Simulation summary

CdSe4TeZn4 (Imm2), at 0.5 GPa
functional: r²SCAN
lowest optical phonon at the zone centre (negative if imaginary): 35.49 cm⁻¹

KRb2YI6 (R-3)
functional: PET-OMat-S (machine-learned potential)
shear modulus (Hill average): 3.41 GPa
Young's modulus (Hill average): 9.04 GPa
elastic constant C11: 14.43 GPa
elastic constant C12: 7.73 GPa
elastic constant C13: 6.01 GPa
elastic constant C33: 10.77 GPa

Cu2Ir (Cmcm)
functional: vdW-DF3-opt1
density of states within about 0.2 eV of the Fermi level: 0.885 states/eV per atom

AlGaN2 (P-4m2), -0.8% biaxial strain in the (001) plane
functional: PET-OMat-S (machine-learned potential)
volume: 11 Å³/atom

Ru6TaW (P4/mmm)
functional: AM05
formation energy: -0.1 eV/atom

Ca4MgO5 (I4/m)
functional: r²SCAN
density: 3.395 g/cm³
mean distance to the nearest neighbour: 2.268 Å
lattice constant a: 7.403 Å
lattice constant c: 4.723 Å
mean distance from the Ca site to its 6 nearest neighbours: 2.370 Å

CuO7P2Zn (P1)
functional: PBEsol+U
magnetic moment: 0.1 μB/atom

AuPS2 (Cm), +2.4% uniaxial strain along [001]
functional: PBEsol+D3(BJ)
energy relative to the unstrained cell: 1.640 meV/atom
uniaxial stress, positive in tension: 1.133 GPa

Cu6S4Se4SnW (Imm2), +1.6% biaxial strain in the (010) plane
functional: HSE06
lattice constant a: 7.985 Å
lattice constant b: 7.799 Å
lattice constant c: 11.33 Å
density: 5.311 g/cm³
mean distance to the nearest neighbour: 2.348 Å
shortest distance from W to its first shell of neighbours: 2.242 Å

Fe2MnPt3 (P2/m)
functional: PET-OMat-S (machine-learned potential)
remark: not the ground state
lowest optical phonon at the zone centre (negative if imaginary): 57.54 cm⁻¹

AuBa2Cu (P6_3/mmc), +1.5% uniaxial strain along [1-100], other dimensions held
functional: r²SCAN
lowest optical phonon at the zone centre (negative if imaginary): 10.30 cm⁻¹

AsBa4BiO8 (Cmmm), +1.5% uniaxial strain along [100], other dimensions held
functional: HISS+SOC
calculated band gap: 2.9 eV

NZr2 (I4_1/amd), +1.5% biaxial strain in the (001) plane
functional: HSE06
lowest optical phonon at the zone centre (negative if imaginary): 164.6 cm⁻¹

SrAg2Al3 (P6/mmm)
functional: HISS
density of states within about 0.2 eV of the Fermi level: 0.243 states/eV per atom
shear modulus (Hill average): 52.86 GPa
Young's modulus (Hill average): 127.3 GPa
elastic constant C11: 135.8 GPa
elastic constant C12: 37.50 GPa
elastic constant C13: 35.51 GPa

Cs2MgTiTe4 (I-42m)
functional: r²SCAN
lowest optical phonon at the zone centre (negative if imaginary): 38.76 cm⁻¹
mean electronic relative permittivity: 5.325
long-wavelength refractive index (mean over directions): 2.308

BCaCu2Zn2 (P4/mmm), on the lattice of CaRu2Zn2B
functional: OFR2
density of states within about 0.2 eV of the Fermi level: 0.264 states/eV per atom

B2NbW2 (P4/mbm)
functional: SevenNet-0 (machine-learned potential)
shear modulus (Hill average): 75.03 GPa
Young's modulus (Hill average): 207.4 GPa
elastic constant C11: 371.3 GPa
elastic constant C12: 251.6 GPa
elastic constant C13: 252.9 GPa
elastic constant C33: 376.5 GPa

Pd2TiZr3 (P4mm)
functional: HSE06
volume: 19 Å³/atom

CdPbSb2 (I-42d)
functional: PBEsol
elastic constant C33: 52.34 GPa
elastic constant C44: 18.61 GPa
Poisson's ratio (Hill average): 0.340
longitudinal speed of sound in a polycrystal: 2.981 km/s
transverse speed of sound in a polycrystal: 1.469 km/s
elastic Debye temperature: 149.0 K

Cu3V (Fm-3m)
functional: HSEsol
bulk modulus: 180 GPa

V7Cr (I4/mmm), -1.5% biaxial strain in the (001) plane
functional: r²SCAN
density of states within about 0.2 eV of the Fermi level: 1.518 states/eV per atom
energy relative to the unstrained cell: 5.454 meV/atom
mean in-plane stress, positive in tension: -4.755 GPa

cinnabar (HgS) (P3221), -0.8% biaxial strain in the (11-20) plane
functional: HSE06+D3(BJ)
remark: without LO-TO splitting
highest zone-center phonon: 349 cm-1
experiment: unstrained HgS (P3121): highest zone-centre phonon = 342 cm⁻¹ (Raman and infrared spectroscopy)

AlAs5Ga3In (R3m)
functional: PET-OMAD-S (machine-learned potential)
shear modulus (Hill average): 32.70 GPa
Young's modulus (Hill average): 83.29 GPa
elastic constant C11: 110.3 GPa
elastic constant C12: 38.85 GPa
elastic constant C13: 32.55 GPa
elastic constant C33: 123.0 GPa

V2Cu2C (R-3m)
functional: PET-OMat-S (machine-learned potential)
formation energy: -0.2 eV/atom

CaCs2MgSb2 (P-4m2)
functional: HSE06
calculated band gap: 1.8 eV

AlGa5Sb6 (P3m1)
functional: DD-r2SCANH
calculated band gap: 0.8 eV

Cd2Mg5Te7 (R3m)
functional: r²SCAN
density: 4.299 g/cm³
mean distance to the nearest neighbour: 2.805 Å
lattice constant a: 4.593 Å
lattice constant c: 78.62 Å
mean distance from the Mg site to its 4 nearest neighbours: 2.803 Å

ScAlIn (F-43m)
functional: HSE06
lowest optical phonon at the zone centre (negative if imaginary): 168.1 cm⁻¹

Ti2VPt (P4/mmm)
functional: MACE-MPA-0 (machine-learned potential)
remark: without LO-TO splitting
highest zone-center phonon: 267 cm-1

KCuF2 (I-42d)
functional: PBEsol
calculated band gap: 0.0 eV

GeSi3Sn2 (I-4m2), +3% biaxial strain in the (001) plane
functional: B3LYP
calculated smallest direct gap: 0.689 eV

Ca3Cd2 (Immm)
functional: PET-OMAD-S (machine-learned potential)
formation energy: -0.3 eV/atom